Simulation summary

Calculations on Au2InBi3 (P4/mmm) with r²SCAN yield an E_f of 0.14 eV per atom.
With TASK, we obtain for YHfNO2 (I2_12_12_1, orthorhombic) (pressurized to 5 GPa) a calculated VBM–CBM gap of 3.65 eV.
Calculations on VTi2Si2C5 (P3m1, trigonal) (constrained to the NbTi2Si2C5 lattice) with r²SCAN yield a transverse sound velocity v_t of the polycrystalline aggregate of 4.551 km s⁻¹ and a Debye temperature Θ_D from the average sound velocity of 656.4 K.
With r²SCAN, we obtain for Mn2AlSi (I4/mmm, tetragonal) (ferromagnetic order) a D(E) averaged from about 0.4 eV below to about 0.4 eV above E_F of 0.430 states/eV per atom, a spin polarisation in the vicinity of the Fermi level of -31.41 % and a maximum local spin moment of 2.508 μ_B.
With r²SCAN, we obtain for NaLaZr2O6 (P4/mmm, tetragonal) (constrained to the NaLaPb2O6 lattice) a nearest-neighbor distance averaged over all atoms of 2.270 Å and a mean distance d_avg of the 6 nearest atoms from the Zr site of 2.124 Å.
Calculations on CuAg3Zn2Si2S8 (P1, triclinic) (uniaxially strained by -1% along [010]) with MACE-MPA-0+D3(BJ) (machine-learned potential) yield a strain energy of 0.316 meV per atom and a stress along the uniaxial loading direction (positive for tension) of -0.509 GPa.
Calculations on SrGeH6 (Fm-3m, cubic) with rev-vdW-DF2 yield an average electron effective mass of 0.37 m_0.
With EAM (force field), we obtain for Pt2Pd3Ni3 (Pmmm, orthorhombic) (remark: without LO-TO splitting) a highest phonon wavenumber at q = 0 (without LO–TO splitting) of 248 cm^-1.
With PBEsol+DMFT, we obtain for CoPt3Ti3Al (C222, orthorhombic) (constrained to the CoAg3Ti3Al lattice) a calculated VBM–CBM gap of 0.00 eV.
With PBEsol, we obtain for CaLaY2Te4 (Imma, orthorhombic) (Imma configuration, 62% heteroatomic pairs) an isotropic aggregate V_P of 4.031 km s⁻¹, a transverse sound velocity v_t of the polycrystalline aggregate of 2.196 km s⁻¹ and a Debye temperature Θ_D from the average sound velocity of 234.9 K.
Calculations on Co4Ga3Sn (R-3m, rhombohedral) with r²SCAN yield a lattice constant a of 4.119 Å, a lattice constant c of 20.46 Å, a mass density of 9.339 g/cm3 and a nearest-neighbor distance averaged over all atoms of 2.463 Å.
Calculations on Cs4Cu2PSb (Amm2, orthorhombic) with WC yield a calculated VBM–CBM gap of 0.99 eV.
Calculations on ScBiO3 (Cc, monoclinic) (+1.5% strain along [001], no Poisson relaxation) with B3PW91 yield a calculated VBM–CBM gap of 4.27 eV.
With PBEsol, we obtain for LiCo3C (Pm-3m) (remark: without LO-TO splitting) a highest phonon wavenumber at q = 0 (without LO–TO splitting) of 685 cm^-1.
Calculations on Bi2SbSe4 (Imma, orthorhombic) with GFN1-xTB (tight binding) (remark: doubtful: it relaxed to a cell whose proportions differ from the given one's by over 8%) yield a volume of 26.0 A^3/atom.
Calculations on Ni5GaP (P4/mmm, tetragonal) with HSE06 yield a lowest q = 0 optical phonon frequency ν_opt (minus sign if imaginary) of 137.3 cm^-1.
Calculations on BeCd3S4 (P-43m) with TPSS yield a volume of 22.6 A^3/atom.
Calculations on In2ScB2N5 (Cm, monoclinic) with r²SCAN yield a mean distance d_avg of the 4 nearest atoms from the Sc site of 2.085 Å.
Calculations on Y3PdAg2 (P4/mmm, tetragonal) (constrained to the Y3PdZn2 lattice) with WC yield a calculated VBM–CBM gap of 0.00 eV.
With MACE-MPA-0 (machine-learned potential), we obtain for In2MnZnF6 (Fm-3m, cubic) a Hill shear modulus of 27.56 GPa, an aggregate Young's modulus Y (VRH) of 72.76 GPa, an elastic constant C11 of 105.3 GPa, an elastic constant C12 of 48.36 GPa, an elastic constant C44 of 26.97 GPa and a Poisson's ratio (Voigt–Reuss–Hill average) of 0.320.
With PBEsol, we obtain for FeCoB2 (Amm2) (+3% biaxial strain in the (100) plane, other dimensions held) a calculated VBM–CBM gap of 0.00 eV.
Calculations on RuNi6Cu (P4/mmm) with PBEsol yield a net magnetization of 0.08 μ_B/atom.
Calculations on K2NiF4-type La2NiO4 with PBEsol (remark: not the ground state) yield a net magnetization of 0.07 μ_B/atom.
With r²SCAN, we obtain for Li2SiSeO6 (R3, rhombohedral) an elastic constant C13 of 14.41 GPa, an elastic constant C33 of 138.0 GPa, an elastic constant C44 of 22.32 GPa and a Poisson's ratio (Voigt–Reuss–Hill average) of 0.269.
With r²SCAN, we obtain for Co5Al4Ge (P4/mmm, tetragonal) (ferromagnetic order) a net magnetization of 0.17 μ_B/atom.
With mTASK, we obtain for ScTi5N6 (C2/m, monoclinic) (pressurized to 2 GPa) a D(E) averaged from about 0.4 eV below to about 0.4 eV above E_F of 0.338 states/eV per atom.
With TM, we obtain for FePtPd3Ir3 (Pmm2, orthorhombic) (moments aligned in the same direction) a D(E) averaged from about 0.4 eV below to about 0.4 eV above E_F of 1.114 states/eV per atom, a spin polarisation in the vicinity of the Fermi level of 2.05 % and a maximum local spin moment of 3.040 μ_B.
With r2SCAN+rVV10, we obtain for Cs2MoI3Br3 (P-3m1, trigonal) (+2% (0001) biaxial strain) a D(E) averaged from about 0.4 eV below to about 0.4 eV above E_F of 0.487 states/eV per atom, a spin polarisation in the vicinity of the Fermi level of 76.65 % and a maximum local spin moment of 1.964 μ_B.
With HSE06, we obtain for Mn3Ir4Ga (Pmmm, orthorhombic) a net magnetization of 1.43 μ_B/atom.
With r²SCAN, we obtain for Al2CS (R-3m, rhombohedral) a mass density of 3.392 g/cm3, a nearest-neighbor distance averaged over all atoms of 2.207 Å, a lattice constant a of 3.187 Å, a lattice constant c of 16.36 Å and a mean distance d_avg of the 6 nearest atoms from the Al site of 2.307 Å.
Calculations on C4H4O2 (P21) with rVV10 yield an average electron effective mass of 1.85 m_0.
Experiment gives unstrained SiO2 (P42/mnm) an optical gap of 8.75 eV (single crystal, 290 K, optical absorption threshold). With r²SCAN, we obtain for quartz (SiO2) (P3_221, trigonal) (+1.2% shear deformation between [11-20] and [0001]) a calculated E_g^dir of 6.874 eV.